[MS-B86bl] Ruddlesden-Popper distrontium titanate (#139), (100) face, t_film = 7.7 Å: calculated energy band gap = 2.30 eV; vs measured: Sr2TiO4 (I4/mmm): optical gap = 3.46 eV (from a Tauc plot for an indirect gap, at an unstated temperature, by diffuse reflectance, on a powder)
[HSE06 hybrid DFT] Rh3Ga2Al2 (R-3m), (0001) surface, 20.2 Å film: calculated energy band gap = 0.00 eV
[HISS] tetragonal Ti2NiSi2 (#127): calculated energy band gap = 0.00 eV
[r2SCAN meta-GGA] Cd4ZnS3Se2 (Cm), (010) surface, 6.2 Å film: calculated energy band gap = 2.13 eV
[HSE06 hybrid DFT] trigonal Y2Cu2GeSn (#156), (11-20) face, t_film = 8.7 Å: calculated energy band gap = 0.00 eV
[HSE06 hybrid DFT] orthorhombic YCu2Zn (#62), (100) face, t_film = 10.2 Å: calculated energy band gap = 0.00 eV
[DFT (PBEsol)] HfZr3CN3 (P4mm): calculated energy band gap = 0.00 eV
[PBE0@PBE] wolframite-type magnesium wolframate, (001) face, t_film = 7.4 Å: calculated energy band gap = 5.34 eV; vs measured: MgWO4 (P2/c): optical gap = 4.17 eV (at an unstated temperature, by ultraviolet–visible spectroscopy, on a sample made by solid-state reaction)
[vdW-DF2] tetragonal CsRbMgI4 (#107): calculated energy band gap = 2.28 eV
[vdW-DF-C09] orthorhombic Li5AgCu (#44): calculated energy band gap = 0.00 eV
[GAM] orthorhombic ZrPd2Si2 (#36): calculated energy band gap = 0.00 eV
[HSE06 hybrid DFT] tetragonal Fe7Si (#139), (100) face, t_film = 7.9 Å: calculated energy band gap = 0.00 eV
[PBEsol+DMFT] orthorhombic Mn3Al2B2 (#65): calculated energy band gap = 0.00 eV
[HSE06 hybrid DFT] monoclinic Ti2Cr2C3 (#12), (001) face, t_film = 4.8 Å: calculated energy band gap = 0.00 eV
[HISS] BaSrIn, (110)-oriented film, ~14 Å thick, outermost Ba replaced by Ca: calculated energy band gap = 0.00 eV
[HISS+SOC] Sc2FeAg (P4/mmm), (110) surface, 6.6 Å film (remark: doubtful): calculated energy band gap = 0.00 eV